First-principles data

compound  symmetry  case  functional  remark  result  experiment
La<sub>3</sub>CuO<sub>2</sub>S<sub>3</sub>  No. 62  -  PBE0  -  calculated band-gap energy 2.6 eV  -
manganese boride (Mn<sub>3</sub>B<sub>4</sub>)  No. 71  -  vdW-DF-cx  -  magnetic moment 0.3 μ_B/atom  -
YAG (yttrium aluminum garnet)  -  -  DFT (r2SCAN)  -  energy required to separate the solid into free neutral atoms 6.79 eV atom⁻¹  -
Li<sub>2</sub>EuGeS<sub>4</sub>  No. 121  -  DFT (r2SCAN)  -  cell volume per atom 21 Å^3/atom  -
chromic sulfate  No. 148  -  PBE0  -  spin contribution to the Cr magnetic moment 2.44 μB  -
C15 LaIr<sub>2</sub>  -  -  DFT (r2SCAN)  -  a-axis lattice constant 7.710 Å  a = 7.688 Å (C15 Cu2Mg type)
rock-salt lead(II) selenide  No. 225  -  r2SCAN0  -  a-axis lattice constant 6.157 Å  a = 6.117 Å (cubic)
B1 rubidium iodide  -  -  optB86b-vdW  -  heat of formation -1.5 eV atom⁻¹  formation enthalpy -330 kJ/mol (298 K, thermochemical table)
lithium iodate  No. 173  on the r2SCAN structure  r2SCAN with independent particles and r2SCAN's gap, at long wavelengths  -  refractive index n 2.00; Δn 0.235  refractive index 1.86 (single crystal), size of the birefringence 0.15 (α, single crystal, approximate, no - ne)
diplatinum silicide  No. 139  -  vdW-DF2  -  a-axis lattice constant 4.063 Å; c-axis lattice parameter 6.259 Å  a = 3.933, c = 5.91 Å (tetragonal)
CsGeB<sub>3</sub>O<sub>7</sub>  No. 33  -  BEEF-vdW  -  heat of formation -2.2 eV atom⁻¹  -
ScSI  No. 59  -  vdW-DF-cx  -  cell volume per atom 29 Å^3/atom  -
zirconium germanate  No. 88  on the r2SCAN structure  AFQMC  in a supercell of 12 atoms, carried to the infinite crystal by the RPA  cell volume per atom 10 Å^3/atom  volume 10.41 Å³/atom (diffraction)
orthorhombic lanthanum scandate  No. 62  -  r2SCANh  -  cell volume per atom 13 Å^3/atom  volume 13.31 Å³/atom (diffraction)
beta-gallium(III) nitride  -  -  RPBE  without LO-TO splitting  maximum zone-center phonon frequency (no LO-TO splitting) 503 cm⁻¹  highest zone-centre phonon 552 cm⁻¹
Ce-Al compound Ce<sub>3</sub>Al  No. 194  -  DFT (PBE)  -  heat of formation -0.2 eV atom⁻¹  formation enthalpy -110 kJ/mol (give or take 0.02, at 300 K, by direct isoperibol calorimetry)
catangasite  No. 150  -  RPBE  -  a-axis lattice constant 8.316 Å; c-axis lattice parameter 5.070 Å  a = 8.107, c = 4.982 Å (single crystal, single-crystal X-ray diffraction)
In4Te3  Pnnm  on the r2SCAN+rVV10 structure  LAK  -  calculated band-gap energy 0.5 eV  band gap 0.46 eV
Ba4Ge3S9Cl2  P63  -  RPBE  -  calculated smallest direct gap 2.67 eV  band gap 2.91 eV (hexagonal)
hauerite (MnS2)  Pa-3  -  DFT (r2SCAN)  -  a-axis lattice constant 6.057 Å  a = 6.104 Å (hauerite)
cesium holmium zinc telluride (CsHoZnTe<sub>3</sub>)  No. 63  -  vdW-DF-cx  -  a-axis lattice constant 4.336 Å; unit-cell parameter b 16.694 Å; c-axis lattice parameter 11.495 Å  a = 4.376, b = 16.721, c = 11.582 Å (153 K, X-ray diffraction, on the paper's own axes)
α-cobalt  No. 194  -  DFT-LDA  -  cell volume per atom 10 Å^3/atom  volume 11.07 Å³/atom (diffraction)
Sr-åkermanite (strontium magnesium disilicate)  -  -  HSE06+D3  -  cell volume per atom 13 Å^3/atom  volume 13.81 Å³/atom (293 K, diffraction)
B20 PtAl  -  -  PET-OMat (a learned potential that was trained on PBE), at its own relaxed structure and not DFT's  -  heat of formation -1.1 eV atom⁻¹  formation enthalpy -199.9 kJ/mol, or -1.036 eV/atom (quoted from the de Boer and Pretorius compilations)
HfAu2  I4/mmm  -  DFT (r2SCAN)  -  cell volume per atom 18 Å^3/atom  -
K2Sn2S5  C2/c  -  LAK  -  a-axis lattice constant 11.270 Å; unit-cell parameter b 7.750 Å; c-axis lattice parameter 11.781 Å; β angle 108.22 °  -
perovskite potassium trifluorozincate  -  -  B3LYP  -  calculated smallest direct gap 7.85 eV  -
Re2P  Pnma  -  DFT (PBEsol)  -  heat of formation -0.4 eV atom⁻¹  -
Bi<sub>3</sub>(TeO<sub>6</sub>)(BO<sub>3</sub>)  No. 173  -  BEEF-vdW  -  heat of formation -1.5 eV atom⁻¹  -
δ-MoN  P63mc  -  rev-vdW-DF2  -  heat of formation -0.6 eV atom⁻¹  MoN (phase not stated): formation enthalpy -17 kcal/mol
Pb<sub>5</sub>S<sub>2</sub>I<sub>6</sub>  No. 12  on the r2SCAN+rVV10 structure  B3LYP  it relaxed far from the starting structure  calculated smallest direct gap 2.88 eV  optical gap 2.0 eV (single crystal, 298 K, approximate value, reflectance)
B2 NiAl  Pm-3m  -  optB88-vdW  -  heat of formation -0.7 eV atom⁻¹  formation enthalpy -28.3 kcal/mol (CsCl type, 298 K)